Calculated properties

| crystal | space group | measured | theory | remark | result |
|---|---|---|---|---|---|
| RbZnSO4Cl | P21/c | - | HSE06 | - | theoretical lowest direct bandgap 6.59 eV |
| Li3N3O8 | P1 | - | r2SCAN+D4 | - | theoretical electronic band gap 2.29 eV |
| NbOBr3 | P-421m | - | r2SCAN+rVV10 | - | mass density 4.45 g/cc; energy above the convex hull of competing phases -14 meV per atom; E_coh 4.38 eV atom⁻¹ |
| TaCsB6O12 | P-31c | - | r2SCAN+rVV10 | - | atomic volume 12.4 A^3/atom |
| johachidolite AlCaB3O7 | - | - | r²SCAN | - | magnetic moment 0.00 μB/atom |
| Mo5Re3 | Im-3m | - | linear response in PBEsol | - | electron-phonon interaction constant λ 1.23 |
| TcZrSb | I4/mmm | - | anisotropic Eliashberg theory in r2SCAN | - | r2SCAN superconducting critical temperature from the anisotropic Eliashberg equations 4.0 K |
| Pr6O8Se | P-31m | - | r²SCAN | without LO-TO splitting | top zone-centre optical mode 506 cm^-1 |
| B4COCl6 | R3m | - | HSE06+D3 | - | magnetic moment 0.00 μB/atom |
| Pt2Sr2I | P63/mmc | - | r2SCAN+rVV10 | - | transport spin polarization (negative if minority spins dominate) 24 %; RMS Fermi velocity vF,rms 4.69 10⁵ m/s; min. plasma freq. over all directions 1.20 eV; resistivity–mean free path product 31.4 10⁻¹⁶ Ω m²; minimum ρλ over the transport axes 22.0 10⁻¹⁶ Ω m²; (ρλ)_max (worst axis) 206.4 10⁻¹⁶ Ω m² |
| ZnHo | Pm-3m | volume = 22.33 Å³/atom (diffraction) | r²SCAN | - | atomic volume 22.0 A^3/atom |
| AlSiAs | Pnma | - | HSE06+D3 | - | theoretical electronic band gap 1.36 eV |
| TaSnAlSrO6 | R3m | - | r2SCAN+rVV10 | - | mass density 7.15 g/cc; energy above the convex hull of competing phases 104 meV per atom; E_coh 6.36 eV atom⁻¹ |
| TlPb2Br5 | I4/mcm | - | r²SCAN | - | lowest direct bandgap of the r²SCAN bands used as model input 3.46 eV |
| Tc3NpC | Pm-3m | - | r²SCAN | - | mean imaginary relative permittivity ε″ due to interband transitions in the 800–2500 nm range 47.6; average 700–1350 nm optical absorption per particle volume for a small spherical nanoparticle in water 4.1 μm² per μm³; average 400–700 nm optical absorption per particle volume for a small spherical nanoparticle in water 10.4 μm² per μm³ |
| 2H-GaAs | - | GaAs (F-43m): band gap = 1.43 eV (bulk); GaAs (zincblende, F-43m): density = 5.32 g/cm³ (300 K) | HSE06 | - | theoretical lowest direct bandgap 1.29 eV; mass density 5.23 g/cc; energy above the convex hull of competing phases 11 meV per atom |
| Hg2I2ClF | Cm | - | rev-vdW-DF2 | - | heat of formation -0.64 eV atom⁻¹ |
| SrGeP2S6 | P21 | - | r2SCAN+rVV10 | - | heat of formation -0.80 eV atom⁻¹ |
| Al2HgO4 | Fd-3m | - | a calculation of effective masses (r2SCAN on HSE06's structure, without spin-orbit coupling) | - | average hole effective mass (r2SCAN) 1.16 m_0; electron DOS mass 0.26 m_0; electron effective mass in the lightest direction 0.27 m_0; heaviest principal electron mass 0.27 m_0; splitting between the lowest and next conduction bands at the conduction band minimum 3.04 eV; hole density-of-states effective mass 5.35 m_0 |
| IrSi3P3 | Cm | - | r2SCAN+rVV10 | - | static relative permittivity 15.5 |
| Hg2SO3F2 | Pm | - | HSE06 | - | theoretical electronic band gap 3.51 eV |
| Ga7Cu3S12 | P-4 | - | HSE06+D3 | - | heat of formation -0.71 eV atom⁻¹ |
| PbSb2Te4 | P-3m1 | - | r2SCAN+rVV10 | - | magnetic moment 0.00 μB/atom |
| Li3Ca4RhN4 | Cmmm | - | phonons alone in PBEsol, at 300 K | - | electron MFP at room temperature 24.6 nm |